DFT results

Within DFT (PBEsol), Hf3Mo4N7 in C2/m is found to have a formation energy of -1.01 eV per atom.
VCrMnGe in F-43m (-3.6% uniaxial strain along [110]) was studied in DFT (PBEsol) (remark: doubtful), where its magnetic moment equals 0.47 μB per atom.
Within r2SCAN+D3(BJ), triclinic C12H18Cd2Cl4N6Te2 in P-1 is found to have a computed band gap of 2.15 eV.
As measured, unstrained Ba2ScTaO6 (Fm-3m) has a band gap of 4.66 eV (powder, diffuse reflectance). tetragonal Ba2ScTaO6 in P4/mmm (-0.5% uniaxial strain parallel to [001]) was studied in PBE0, where its computed smallest direct gap equals 3.249 eV.